DFT results

GGA-PBE run on orthorhombic Al3P2As (Imm2, no. 44) finished: calculated band gap = 1.6 eV
HSE06@PBE run on anti-K2NiF4-type Ca4Bi2O finished: calculated smallest direct gap = 1.942 eV
GGA-PBE run on trigonal ordered In0.5Al0.5P0.5Sb0.5 (P3m1, no. 156), biaxial ε_∥ = -1.6%, (10-10) plane finished: density of states within about 0.2 eV of the Fermi level = 0.074 states/eV per atom, energy relative to the unstrained cell = 4.503 meV/atom, mean in-plane stress, positive in tension = -1.648 GPa
PBE+D3(BJ) run on rock-salt RbBr (Fm-3m), -2% uniaxial strain along [001] finished: calculated smallest direct gap = 4.383 eV; vs measured: unstrained RbBr (Fm-3m): band gap = 7.7 eV (single crystal)
DFT-LDA run on Co2Ni5Al7 (P2/m), +1.2% biaxial strain in the (010) plane finished: volume = 11 Å³ per atom
vdW-DF run on rhombohedral Ti4HfCN4 (R3m, no. 160) (remark: doubtful: it includes the strain energy of another functional's geometry) finished: formation energy = -1.7 eV per atom
PET-MAD-S 1.6 (machine-learned potential) run on Ga2SbAs (P-4m2), +2.25% shear strain between [100] and [001] finished: energy relative to the unstrained cell = 2.109 meV/atom, shear stress = 1.106 GPa
PBE+D3(BJ) run on monoclinic TiSnS2Se2 (C2/m, no. 12) finished: density of states within about 0.2 eV of the Fermi level = 0.289 states/eV per atom
GGA-PBEsol run on Ca3PCl3 perovskite finished: hole mass (harmonic mean over directions) = 0.410 m_e
DFT-LDA run on TiPt2S2Se4, two-dimensional (2D) nanosheet, +2% uniaxial strain along the shortest lattice vector (remark: doubtful) finished: ionization energy = 5.9 eV
HSE06@PBE run on hexagonal ordered In0.5Ga0.5Se (P-6m2, no. 187) finished: calculated smallest direct gap = 1.065 eV
GW (G0W0@PBEsol) run on trigonal ScGaS3 (P3m1, no. 156), under 0.5 GPa pressure finished: calculated smallest direct gap = 2.443 eV
r²SCAN+D3(BJ) run on Mo2SeTe3 (Pm) finished: volume = 24 Å³ per atom
SevenNet-0 (machine-learned potential) run on tetragonal ordered Ba0.5Sr0.5HfO3 (P4/mmm, no. 123) finished: formation energy = -3.4 eV per atom
HSE06@PBE run on beta-K2SO4-type barium orthosilicate finished: calculated band gap = 6.6 eV
PET-OMat-S (machine-learned potential) run on rhombohedral BaTiO3 (R3m), -1.5% uniaxial strain along [0001] finished: volume = 13 Å³ per atom; vs measured: unstrained BaTiO3 (R3m): volume = 12.84 Å³/atom (diffraction)